Calculated properties

With HSE06 hybrid DFT, we obtain for an atomically thin sheet of SnO (+0.5% equibiaxial in-plane strain) a calculated band gap of 3.23 eV. With rSCAN, we obtain for CaCu5-type Pt₅Sr a calculated band gap of 0.00 eV. With r²SCAN+D3(BJ)-ATM, we obtain for Pt₃ZrSSe₇ [P3m1] (lattice fixed to that of TiPt₃SSe₇) a calculated band gap of 0.00 eV. With HSE06@PBE, we obtain for ordered Sn₀.₂₅Si₀.₇₅ [R3m] a calculated band gap of 0.68 eV. With DFT (PBEsol), we obtain for Sn₃Sb [Pmmm] a calculated band gap of 0.00 eV. Calculations on InTe [P6̄m2] with r²SCAN+D4 yield a calculated band gap of 0.60 eV. Measurements on InTe (I4/mcm) find a band gap of 0.22 eV (polycrystal, optical absorption). Calculations on MoNiBa₂Se₆ [Fm3̄m] (at 1.5 GPa) with DFT (PBEsol) yield a calculated band gap of 0.00 eV. With r²SCAN+D3(BJ)-ATM, we obtain for Cu₂Ca₃O₄Cl₂ [I4/mmm] a calculated band gap of 0.00 eV. Experimentally, it has a band gap of 1.4 eV (single crystal, 77 K, scanning tunnelling spectroscopy).